Calculated properties

Task: estimate the DFT (r2SCAN) result for hexagonal delafossite ScCuO₂ (-1% [11̄00] uniaxial strain).
Answer: unit-cell edge length a 3.194 angstrom, unit-cell edge length c 11.38 angstrom, mass density 4.615 g/cm3, ⟨d_NN⟩ 1.893 angstrom, distance from oxygen to the closest atom in its first coordination shell 1.822 angstrom and longest center-to-vertex distance in the O coordination polyhedron 1.822 angstrom
Experimentally, unstrained ScCuO2 (P63/mmc) has a = 3.217, c = 11.405 Å (200 K, diffraction).

Q: What does DFT (r2SCAN) give for rocksalt cadmium monosulfide (+0.5% [111] uniaxial strain)?
A: The unit-cell edge length a is 5.463 angstrom, the mass density is 5.885 g/cm3, the ⟨d_NN⟩ is 2.732 angstrom, the distance from sulfur to the closest atom in its first coordination shell is 2.732 angstrom, the longest center-to-vertex distance in the S coordination polyhedron is 2.732 angstrom and the average transverse strain is -0.153 %.
Measurements on unstrained CdS (Fm-3m) find a = 5.464 Å (powder). Measurements on unstrained CdS (greenockite, hexagonal, P63mc) find a density of 4.82 g/cm³.

Q: What does DFT (r2SCAN) give for monoclinic rubidium potassium thallium bromide RbK₂TlBr₄ (#10) ((001) plane strained biaxially by +1.2%)?
A: The unit-cell edge length a is 8.290 angstrom, the unit-cell edge length b is 4.791 angstrom, the unit-cell edge length c is 8.146 angstrom, the mass density is 3.752 g/cm3, the ⟨d_NN⟩ is 3.334 angstrom and the distance from rubidium to the closest atom in its first coordination shell is 3.420 angstrom.

Q: What does hybrid DFT (HSE06) give for tetragonal Ga₂GeTe (#122) (at 4 gigapascals)?
A: The unit-cell edge length a is 5.848 angstrom, the unit-cell edge length c is 11.72 angstrom, the mass density is 5.627 g/cm3, the ⟨d_NN⟩ is 2.471 angstrom and the mean distance d_avg of the 4 nearest atoms from the Te site is 2.684 angstrom.

Q: What does DFT (r2SCAN) give for half-Heusler MgPtSb?
A: The unit-cell edge length a is 6.293 angstrom, the mass density is 9.091 g/cm3 and the ⟨d_NN⟩ is 2.725 angstrom.
When MgPtSb (F-43m) is measured, a = 6.263 Å (filled zincblende type).

Q: What does HSE06+D3 give for 3R-moly disulfide (#160)?
A: The unit-cell edge length a is 3.136 angstrom, the unit-cell edge length c is 18.64 angstrom, the mass density is 5.024 g/cm3, the ⟨d_NN⟩ is 2.381 angstrom, the distance from sulfur to the closest atom in its first coordination shell is 2.381 angstrom and the longest center-to-vertex distance in the S coordination polyhedron is 2.381 angstrom.
Measurements on MoS2 (R3m) find a = 3.16, c = 18.33 Å (3R) and a density of 5.0098 g/cm³ (3R, single crystal).

Task: estimate the DFT (r2SCAN) result for rhombohedral ordered Sn₀.₁₂₅Ge₀.₇₅Si₀.₁₂₅ (#160).
Answer: unit-cell edge length a 4.078 angstrom, unit-cell edge length c 39.95 angstrom, mass density 5.045 g/cm3 and ⟨d_NN⟩ 2.458 angstrom

Task: estimate the HSE06+D3 result for orthorhombic CSe (#62) (remark: doubtful: two programs disagree under rVV10).
Answer: unit-cell edge length a 8.447 angstrom and unit-cell edge length c 4.449 angstrom

Task: estimate the DFT (r2SCAN) result for pyrochlore lutetium dititanate.
Answer: unit-cell edge length a 9.999 angstrom, mass density 7.410 g/cm3, ⟨d_NN⟩ 2.008 angstrom, distance from oxygen to the closest atom in its first coordination shell 1.949 angstrom and longest center-to-vertex distance in the O coordination polyhedron 2.165 angstrom
Experiment gives it a = 10.026 Å (X-ray diffraction) and a density of 7290 kg/m³.

Q: What does DFT (r2SCAN) give for tetragonal yttrium scandium indium oxide Y₂ScInO (#123)?
A: The unit-cell edge length a is 4.805 angstrom, the unit-cell edge length c is 4.422 angstrom, the mass density is 5.751 g/cm3 and the ⟨d_NN⟩ is 2.498 angstrom.

Task: estimate the DFT (PBEsol) result for monoclinic Co-Cu-Ni compound CoCu₂Ni (#12).
Answer: unit-cell edge length a 4.275 angstrom, unit-cell edge length b 2.467 angstrom, unit-cell edge length c 8.327 angstrom, mass density 9.392 g/cm3, ⟨d_NN⟩ 2.467 angstrom and average bond length from Ni to its 12 closest atoms 2.477 angstrom

Task: estimate the DFT (r2SCAN) result for cubic Ag-Sn compound Ag₇Sn (#225) ((111) plane strained biaxially by +1%).
Answer: unit-cell edge length a 8.352 angstrom, mass density 9.963 g/cm3, ⟨d_NN⟩ 2.936 angstrom, distance from silver to the closest atom in its first coordination shell 2.936 angstrom, longest center-to-vertex distance in the Ag coordination polyhedron 2.970 angstrom and strain along the (111) plane normal -0.755 %

Q: What does DFT (r2SCAN) give for tetragonal WGeSi (#123)?
A: The unit-cell edge length a is 3.268 angstrom, the unit-cell edge length c is 7.993 angstrom, the mass density is 11.07 g/cm3 and the ⟨d_NN⟩ is 2.624 angstrom.

Q: What does DFT (r2SCAN) give for tetragonal Ba-Pt-Ga compound BaPtGa₃ (#107)?
A: The unit-cell edge length a is 4.522 angstrom, the unit-cell edge length c is 10.68 angstrom, the mass density is 8.237 g/cm3 and the ⟨d_NN⟩ is 2.732 angstrom.

Task: estimate the DFT (r2SCAN) result for cubic Ta-Nb-Ir compound Ta₂NbIr (#225).
Answer: unit-cell edge length a 6.437 angstrom, mass density 16.11 g/cm3 and ⟨d_NN⟩ 2.787 angstrom

Q: What does DFT (r2SCAN) give for trigonal GaBNSb (#156) ((0001) plane strained biaxially by +1.2%)?
A: The unit-cell edge length a is 3.497 angstrom, the unit-cell edge length c is 5.816 angstrom, the mass density is 5.831 g/cm3, the ⟨d_NN⟩ is 1.870 angstrom, the distance from boron to the closest atom in its first coordination shell is 1.562 angstrom and the longest center-to-vertex distance in the B coordination polyhedron is 1.562 angstrom.

Task: estimate the r2SCAN+D3(BJ) result for hexagonal palladium(IV) oxide (#186) ((0001) plane strained biaxially by +1.5%).
Answer: unit-cell edge length a 3.102 angstrom, unit-cell edge length c 8.246 angstrom, mass density 6.690 g/cm3, ⟨d_NN⟩ 2.023 angstrom, distance from palladium to the closest atom in its first coordination shell 2.023 angstrom and longest center-to-vertex distance in the Pd coordination polyhedron 2.023 angstrom
In the lab, unstrained PdO2 (rutile, P42/mnm) shows a density of 7.44 g/cm³ (powder, pycnometric).

Task: estimate the hybrid DFT (HSE06) result for monoclinic mercury zinc sulfide HgZn₂S₃ (#8).
Answer: unit-cell edge length a 6.824 angstrom, unit-cell edge length b 3.939 angstrom, unit-cell edge length c 10.02 angstrom, mass density 5.414 g/cm3, ⟨d_NN⟩ 2.380 angstrom and average bond length from Zn to its 4 closest atoms 2.378 angstrom

Task: estimate the DFT (r2SCAN) result for Ta2Pb (I4/mmm) (-2.4% biaxial strain in the (110) plane).
Answer: unit-cell edge length a 3.564 angstrom, unit-cell edge length c 9.041 angstrom, mass density 16.47 g/cm3, ⟨d_NN⟩ 2.857 angstrom, distance from lead to the closest atom in its first coordination shell 2.931 angstrom and longest center-to-vertex distance in the Pb coordination polyhedron 3.016 angstrom

Task: estimate the hybrid DFT (HSE06) result for Al3B2P3As2 (R3m) (-0.75% biaxial strain in the (0001) plane).
Answer: unit-cell edge length a 3.631 angstrom, unit-cell edge length c 45.97 angstrom, mass density 3.277 g/cm3, ⟨d_NN⟩ 2.175 angstrom, distance from arsenic to the closest atom in its first coordination shell 2.075 angstrom and longest center-to-vertex distance in the As coordination polyhedron 2.467 angstrom

Q: What does DFT (r2SCAN) give for tetragonal scandium bismuth selenide ScBiSe (#129)?
A: The unit-cell edge length a is 3.883 angstrom, the unit-cell edge length c is 10.23 angstrom, the mass density is 7.170 g/cm3, the ⟨d_NN⟩ is 2.831 angstrom and the average bond length from Bi to its 5 closest atoms is 3.106 angstrom.

Q: What does DFT (r2SCAN) give for cubic Cs₂PoBr₆ (#225)?
A: The unit-cell edge length a is 11.16 angstrom, the mass density is 4.563 g/cm3, the ⟨d_NN⟩ is 3.035 angstrom and the average Br nearest-neighbor distance is 2.776 angstrom.
In experiments on it, a = 10.99 Å (face-centered cubic) and the density is 4.75 g/cm³ (face-centered cubic).

Task: estimate the DFT (r2SCAN) result for tetragonal ordered HgGe₀.₅Si₀.₅Bi₂ (#82).
Answer: unit-cell edge length a 6.617 angstrom, unit-cell edge length c 12.62 angstrom, mass density 8.044 g/cm3 and ⟨d_NN⟩ 2.767 angstrom

Q: What does DFT (r2SCAN) give for tetragonal rubidium lithium tungsten oxide RbLiWO₄ (#82)?
A: The unit-cell edge length a is 5.775 angstrom, the unit-cell edge length c is 7.827 angstrom, the mass density is 4.329 g/cm3 and the ⟨d_NN⟩ is 1.966 angstrom.

Task: estimate the DFT (r2SCAN) result for trigonal ordered InP₀.₅As₀.₂₅Sb₀.₂₅ (#156) ((0001) plane strained biaxially by -3%).
Answer: unit-cell edge length a 4.185 angstrom, unit-cell edge length c 14.47 angstrom, mass density 5.430 g/cm3, ⟨d_NN⟩ 2.593 angstrom, distance from antimony to the closest atom in its first coordination shell 2.716 angstrom and longest center-to-vertex distance in the Sb coordination polyhedron 2.818 angstrom

Q: What does DFT (PBEsol) give for monoclinic ordered Cs₀.₅Rb₀.₅AuClF₂ (#8) (remark: doubtful)?
A: The unit-cell edge length a is 10.21 angstrom.

Q: What does DFT (r2SCAN) give for rhombohedral Pd-Pt-Bi compound PdPt₂Bi₂ (#166) ((0001) plane strained biaxially by -2%)?
A: The unit-cell edge length a is 4.115 angstrom, the unit-cell edge length c is 21.52 angstrom, the mass density is 14.44 g/cm3, the ⟨d_NN⟩ is 2.743 angstrom, the distance from bismuth to the closest atom in its first coordination shell is 2.713 angstrom and the longest center-to-vertex distance in the Bi coordination polyhedron is 2.859 angstrom.

Task: estimate the DFT (r2SCAN) result for AlB2N3 (Cmc21).
Answer: unit-cell edge length a 2.723 angstrom, unit-cell edge length b 14.61 angstrom, unit-cell edge length c 4.362 angstrom, mass density 3.468 g/cm3, ⟨d_NN⟩ 1.609 angstrom and distance from boron to the closest atom in its first coordination shell 1.559 angstrom

Q: What does hybrid DFT (HSE06) give for BaSnS3 (R-3c)?
A: The unit-cell edge length a is 7.235 angstrom, the unit-cell edge length c is 16.62 angstrom, the mass density is 4.657 g/cm3, the ⟨d_NN⟩ is 2.667 angstrom and the average bond length from Sn to its 6 closest atoms is 2.561 angstrom.
Measurements on BaSnS3 (monoclinic) find a density of 4.14 g/cm³ (experimental).

Task: estimate the DFT (r2SCAN) result for orthorhombic Cu₂SiSe₃ (#44) (at 0.5 gigapascals).
Answer: unit-cell edge length a 3.879 angstrom, unit-cell edge length b 11.52 angstrom, unit-cell edge length c 5.523 angstrom, mass density 5.275 g/cm3, ⟨d_NN⟩ 2.322 angstrom and distance from silicon to the closest atom in its first coordination shell 2.256 angstrom
Measurements on Cu2SiSe3 (β, monoclinic, Cc) at ambient pressure find a density of 5.15 g/cm³.

Task: estimate the DFT (r2SCAN) result for rhombohedral ordered Sc₀.₂₅In₀.₂₅Al₀.₅N (#166).
Answer: unit-cell edge length a 3.057 angstrom, unit-cell edge length c 30.07 angstrom, mass density 5.520 g/cm3, ⟨d_NN⟩ 2.127 angstrom, distance from indium to the closest atom in its first coordination shell 2.284 angstrom and longest center-to-vertex distance in the In coordination polyhedron 2.284 angstrom

Q: What does DFT (r2SCAN) give for cubic nickel zinc carbide Ni₃ZnC (#221)?
A: The unit-cell edge length a is 3.732 angstrom, the mass density is 8.098 g/cm3, the ⟨d_NN⟩ is 2.021 angstrom, the distance from zinc to the closest atom in its first coordination shell is 2.639 angstrom and the longest center-to-vertex distance in the Zn coordination polyhedron is 2.639 angstrom.